First-principles data

[HSE06] BeAl2Te4 (I-4), neutral Be vacancy, 35-atom cell: calculated maximum gap around the Fermi energy = 2.137 eV
[DSH] ordered Mg0.25Cd0.5Zn0.25Se (P-42m), V_Se^{0}, 32-atom cell: calculated maximum gap around the Fermi energy = 2.731 eV, calculated occupied-unoccupied gap = 2.731 eV
[HSEsol] Sr2Zn3O5 (Immm), V_O^{0} (site 2 of 3), 50-atom cell: calculated maximum gap around the Fermi energy = 1.047 eV, calculated occupied-unoccupied gap = 1.047 eV
[r2SCAN+rVV10] FeB4O7 (Cmcm): calculated maximum gap around the Fermi energy = 1.379 eV, calculated occupied-unoccupied gap = 0.843 eV
[HSE06] SrLaFeSnO6 (Pc) (remark: not the ground state): calculated maximum gap around the Fermi energy = 3.262 eV, calculated occupied-unoccupied gap = 3.262 eV, max. atomic spin moment m_s = 4.179 Bohr magnetons
[LDA] magnesium tetraboride (Pnma), Be_B (5-fold site), 1 in 32: calculated maximum gap around the Fermi energy = 0.215 eV, calculated occupied-unoccupied gap = 0.000 eV
[PBE0] Mg3MnN3 (Cmcm): calculated maximum gap around the Fermi energy = 2.414 eV, calculated occupied-unoccupied gap = 2.414 eV, max. atomic spin moment m_s = 1.821 Bohr magnetons
[r2SCAN+D3(BJ)-ATM] K2NaSbCl6 (R3), Ra_K (site 2 of 2), 1 in 8: calculated maximum gap around the Fermi energy = 3.084 eV, calculated occupied-unoccupied gap = 0.021 eV
[SCAN+rVV10] Pb4CdTe5 (C2/m): calculated maximum gap around the Fermi energy = 0.450 eV, calculated occupied-unoccupied gap = 0.450 eV
[PBEsol] ZrSiO4 (I41/amd), Zn substituting for Zr, 1 in 6 (remark: doubtful: the moment doesn't fit the electron count, so bands are partly filled on this k-mesh): calculated maximum gap around the Fermi energy = 4.544 eV, calculated occupied-unoccupied gap = 0.000 eV [expt.: undoped ZrSiO4 (body-centred tetragonal, I41/amd): band gap = 6.5 eV (approximate experimental value)]
[LDA] ZrI4 (C2/c): calculated maximum gap around the Fermi energy = 1.686 eV, calculated occupied-unoccupied gap = 1.686 eV
[HSE06] tetragonal AIS, O_S, 1 in 16: calculated maximum gap around the Fermi energy = 1.415 eV, calculated occupied-unoccupied gap = 1.415 eV [expt.: undoped AgInS2 (chalcopyrite, I-42d): band gap = 1.9 eV]
[HSE06] ordered RbAsS0.5Se1.5 (P1), Se_S^{0}, 32-atom cell: calculated maximum gap around the Fermi energy = 2.252 eV, calculated occupied-unoccupied gap = 2.252 eV
[r2SCAN] SrCa5Te6 (C2/m), Se_Te (site 1 of 2), 1 in 18: calculated maximum gap around the Fermi energy = 1.999 eV, calculated occupied-unoccupied gap = 1.999 eV
[N12-SX] cation-ordered wurtzite Zn3WN4, P_N (site 3 of 3), 6.25% P: calculated maximum gap around the Fermi energy = 3.292 eV, calculated occupied-unoccupied gap = 3.292 eV [expt.: undoped Zn3WN4 (Pmn21): band gap = 4.0 eV (powder, diffuse reflectance)]
[HSE06] barium azide (P21/m), As_N (site 5 of 6), 1 in 48: calculated maximum gap around the Fermi energy = 4.039 eV, calculated occupied-unoccupied gap = 4.039 eV
[HSE06] CuBSSe (Cc), Cl substituting for S, 1 in 10: calculated maximum gap around the Fermi energy = 1.077 eV, calculated occupied-unoccupied gap = 1.031 eV, total spin moment m_s of the cell = 1 Bohr magnetons, max. atomic spin moment m_s = 0.238 Bohr magnetons
[DSH] La3ScO6 (Amm2), F_O (next to 2 Sc), 1 in 18 (remark: doubtful: the k-mesh, or the interpolation on it, may be too coarse): calculated maximum gap around the Fermi energy = 5.026 eV, calculated occupied-unoccupied gap = 0.888 eV
[RS-DDH] lithium orthoniobate (I-43m), Y_Nb, 1 in 4: calculated maximum gap around the Fermi energy = 3.922 eV, calculated occupied-unoccupied gap = 1.327 eV, total spin moment m_s of the cell = 2 Bohr magnetons, max. atomic spin moment m_s = 0.565 Bohr magnetons
[HSE06] SrIn2I4 (C2/m): calculated maximum gap around the Fermi energy = 2.821 eV, calculated occupied-unoccupied gap = 2.821 eV
[GW (G0W0@r2SCAN)] In2Ga2AlAs5 (I-4m2): calculated maximum gap around the Fermi energy = 1.175 eV, calculated occupied-unoccupied gap = 1.175 eV
[PBEsol] ordered In0.625Al0.375P0.875Sb0.125 (Pm), Al_In^{0} (site 2 of 5), 32-atom cell: calculated maximum gap around the Fermi energy = 0.680 eV, calculated occupied-unoccupied gap = 0.680 eV
[HSEsol] silver gallium diselenide (P-4m2), Ar_i^{0}, 32-atom cell: calculated maximum gap around the Fermi energy = 0.834 eV, calculated occupied-unoccupied gap = 0.834 eV [expt.: undoped AgGaSe2 (I-42d): band gap = 1.7 eV (optical absorption edge)]
[N12] ordered Rb1.5K0.5CuP (Pm), V_Rb^{0} (site 3 of 3), 32-atom cell: calculated maximum gap around the Fermi energy = 1.197 eV, calculated occupied-unoccupied gap = 0.000 eV
[r2SCAN] RhBO3 (R-3c), Ru_Rh, 1 in 8: calculated maximum gap around the Fermi energy = 0.803 eV, calculated occupied-unoccupied gap = 0.803 eV
[HSE06] β-B3Si, Pd_B (site 2 of 4), 1 in 24: calculated maximum gap around the Fermi energy = 0.479 eV, calculated occupied-unoccupied gap = 0.000 eV [expt.: undoped B3Si (Imma): band gap = 2.0 eV (diffuse reflectance)]
[HSE06+D3(BJ)] Ca2PbI6 (R-3m): calculated maximum gap around the Fermi energy = 3.319 eV, calculated occupied-unoccupied gap = 3.319 eV
[DD-RSH-CAM] LN-type zinc metatitanate, Ta_Ti, 1 in 14: calculated maximum gap around the Fermi energy = 3.902 eV, total spin moment m_s of the cell = 1 Bohr magnetons, max. atomic spin moment m_s = 0.279 Bohr magnetons [expt.: undoped ZnTiO3 (R-3): band gap = 3.1 eV]
[HSE06+D3(BJ)] Sn2PtS3Se3 (P3m1), P substituting for Se (site 1 of 3), 1 in 12 (remark: doubtful): calculated maximum gap around the Fermi energy = 0.600 eV
[DSH] AtCl3 (Cmc21), Br_Cl (site 3 of 3), 1 in 24: calculated maximum gap around the Fermi energy = 3.061 eV, calculated occupied-unoccupied gap = 3.061 eV
[GAM] ordered Mg0.5Hg0.5S (Cm), Au_Mg (site 2 of 2), 1 in 8 (remark: doubtful): calculated maximum gap around the Fermi energy = 0.877 eV
[HSE06] ordered Hf0.25Ti0.75O2 (Immm), S_O (site 2 of 3), 1 in 32: calculated maximum gap around the Fermi energy = 2.569 eV, calculated occupied-unoccupied gap = 2.569 eV